Computed values

| crystal | space group | system | theory | result | observed |
|---|---|---|---|---|---|
| SbSiTe3 | R-3, No. 148 | neutral Vac_{Sb} center | r2SCAN+rVV10 with the RPA's correction | antimony vacancy energy E_vac with the random-phase approximation (RPA) correction 1.08 eV | - |
| CoAs2O6 | P-31m, No. 162 | - | r2SCAN+rVV10 | maximum magnetic moment on an individual atom 2.62 Bohr magnetons; magnetization 0.00 T; magnetic energy difference ΔE = E_other − E_FM (lowest-energy other order) -13 meV per magnetic atom | ordered moment = 2.66 μB (for Co, low-temperature neutron powder diffraction) |
| Zr2TiC2 | C2/m, No. 12 | - | the RPA on formation and cohesion (on r2SCAN's orbitals) | RPA cohesive energy 6.95 eV atom⁻¹ | - |
| Sr7PbTa16O48 | Cm, No. 8 | - | HSEsol | heat of formation -3.13 eV atom⁻¹ | - |
| CeSiO | R-3m, No. 166 | (10-14)-oriented surface | RPBE | energy of nitrogen adsorption with the revised Perdew–Burke–Ernzerhof (RPBE) functional -0.43 eV | - |
| Na2ZrI6 | R-3, No. 148 | - | HSE06+D3 | heat of formation -1.21 eV atom⁻¹ | - |
| NbIr | Pmma, No. 51 | - | r2SCAN | elastic shear modulus 94 GPa; E-modulus 254 GPa | NbIr (L1_0, P4/mmm): Young's modulus = 268 GPa |
| ThCr2Si2-type SrPd2Sb2 | - | (102)-oriented surface | r2SCAN | surface energy 0.63 J/m2 | - |
| Ta3NbS6 | P6322, No. 182 | - | r2SCAN | heat of formation -1.28 eV atom⁻¹ | - |
| Ca2LaGe4 | Immm, No. 71 | - | r2SCAN | total magnetic moment per atom 0.00 μB per atom | - |
| HfTi3CN3 | Pm-3m, No. 221 | (100)-oriented surface | r2SCAN | surface energy 1.57 J/m2 | - |
| pyrochlore Cd2Ru2O7 | - | - | r2SCAN | mass per unit volume 6.88 g cm⁻³; energy above the convex hull of competing phases -99 meV per atom; cohesive energy per atom 4.36 eV atom⁻¹ | - |
| Zr2Ni3Si | P63/mmc, No. 194 | (11-20)-oriented surface, NM calculation | PBEsol | surface energy 2.29 J/m2 | - |
| LaSc11Al12N24 | Pm, No. 6 | (12-1)-oriented surface | r2SCAN | surface energy 1.65 J/m2 | - |
| Ni2In3 | P-3m1 | (0001) surface, no spin | r2SCAN | surface energy 1.21 J/m2 | - |
| MgSn(SO4)3 | R3, No. 146 | NM calculation | r2SCANh | computed minimum vertical gap between the valence and conduction bands 5.06 eV; mass per unit volume 3.16 g cm⁻³ | MgSn(SO4)3 (rhombohedral): density = 3.2 g/cm³ |
| La3Ir2O10 | C2/m, No. 12 | - | r2SCAN | heat of formation -2.32 eV atom⁻¹ | - |
| Ag2GeS3 | Cmc21, No. 36 | (010)-oriented surface, slab: large | the study of adsorption in HSE06 (starting from r2SCAN+rVV10's structures) | adsorption energy E_ads of H at the HSE06 level 0.33 eV | - |
| triple perovskite barium nickel niobate | - | neutral Vac_{O} center, O-rich conditions | r2SCAN | E_form 5.72 eV | - |
| palladium (Pd) | - | - | r2SCAN | equilibrium crystal shape (ECS) elongation 1; flatness of the equilibrium crystal habit 1; fraction of the Wulff shape covered by the predominant {hkl} family 50 %; Wulff-averaged surface energy 1.64 J/m2; energy of formation for a particle 5 nanometres in size 0.195 eV atom⁻¹; sphericity Ψ of the equilibrium particle shape 0.95 | mean surface energy = 2.1 J/m² (fcc) |
| tellurium(IV) fluoride (TeF4) | P212121, No. 19 | - | r2SCAN+rVV10 | elastic shear modulus 13 GPa; E-modulus 32 GPa | - |
| Sc4GaS2 | Cmcm, No. 63 | (130)-oriented surface | r2SCAN+rVV10 | electron work function 3.44 eV | - |
| Mg3NbRh4 | Pmmm, No. 47 | - | r2SCAN | total magnetic moment per atom 0.00 μB per atom | - |
| lithium ditungstate (Li2W2O7) | P-1, No. 2 | - | r2SCAN | depth of the electron polaron state below the conduction band minimum 1.83 eV; electron self-trapping energy 0.77 eV | - |